Calculated properties

Ga2S2Se (P-3m1, #164) / rev-vdW-DF2 / mean atomic volume: 22.8 Å³ per atom
VMo2N3 (R32, #155) / PBE / ρ0λ along c: 6.053 10⁻¹⁶ Ω m²
AlCu (R-3m, #166) / SevenNet-0 (machine-learned potential) / mean atomic volume: 13.7 Å³ per atom [experiment: AlCu (C2/m): volume = 14.03 Å³/atom (diffraction)]
GaTe, ultrathin sheet / SCAN / E_vac − E_VBM: 5.47 eV
wurtzite AlSb (P6_3mc, #186), sheared by +3% between the [1-100] and [0001] axes / LDA / total energy per atom referenced to zero strain: 1.890 meV/atom / shear component of the stress tensor: 0.708 GPa
Sn2SSe3 (P3m1, #156), pressure: 6 GPa / HSE06 / calculated band-gap energy: 0.65 eV
HfNiGeSi (Pm, #6), (001)-plane biaxial strain: -2.4% / SCAN / calculated band-gap energy: 0.00 eV
Ga3Al2As4Bi (R3m) / PBE / lowest zone-center optical phonon frequency (negative if imaginary): 30.69 1/cm
rhombohedral LaGaO3 / PBE / mean atomic volume: 12.2 Å³ per atom [experiment: volume = 11.91 Å³/atom (diffraction)]
TaMoSe4 (P2/m, #10), pressure: 1.5 GPa / rev-vdW-DF2 / distance from Se to its farthest first-shell neighbor: 2.587 Å / volumetric change: -3.233 %
TaMoN (P4/nmm), -1.5% biaxial strain in the (110) plane / r2SCAN / strain perpendicular to the (110) plane: 0.842 %
SnSi4C5 (P3m1, #156) / PBEsol / shear sound speed (polycrystalline): 5.975 km/s / Debye temperature derived from elastic moduli: 872.0 K